Computed values

Crystal, Symmetry, Functional, Average volume per atom [Å³ per atom], experimental value
tetragonal cobalt chloride, "I-42d, #122", r2SCAN+U+rVV10, 24.2, CoCl2 (R-3m): volume = 21.09 Å³/atom (diffraction)